Task: estimate the r²SCAN+rVV10 result for GaAs (remark: without LO-TO splitting).
Answer: ω_max(Γ) 269 1/cm
In experiments on GaAs (F-43m), the highest zone-centre phonon is 268.2 cm⁻¹ (far-infrared ellipsometry).

Q: What does PET-OMat-S (machine-learned potential) give for CoPd (No. 166) (+2% uniaxial strain along [0001])?
A: The average volume per atom is 13.5 A^3/atom.

Task: estimate the DFT-LDA result for Al3GaSe6 (R3) (remark: doubtful: the gap is so narrow that the bands may be inverted).
Answer: CBM effective mass 0.05 mₑ

Q: What does MACE-MPA-0 (machine-learned potential) give for SrAgAs (P63/mmc) (-1.2% uniaxial strain along [1-100])?
A: The min. optical phonon freq. at Γ (imag. as negative) is 58.91 1/cm.

Task: estimate the r2SCAN meta-GGA result for KLuS2 (R-3m).
Answer: average volume per atom 24.7 A^3/atom
Experiment gives it a volume of 24.61 Å³/atom (301 K, diffraction).

Task: estimate the GFN1-xTB (tight binding) result for SnSi4C5 (P3m1).
Answer: second-order elastic constant C13 80.92 GPa, second-order elastic constant C33 423.4 GPa and second-order elastic constant C44 92.04 GPa

Q: What does PET-OMAD-S (machine-learned potential) give for Sc5InN6 (P-3m1)?
A: The min. optical phonon freq. at Γ (imag. as negative) is 90.17 1/cm.

Q: What does PBE+D3(BJ) give for LuNbP2I2 (No. 6) (+4.5% biaxial strain in the (100) plane)?
A: The average volume per atom is 28.2 A^3/atom.